Benchmark for C6H12O8·H2O (C2/c)

Volume: calculated: r2SCAN+rVV10 7.79 Å³/atom | measured: 8.22 Å³/atom (100 K, diffraction)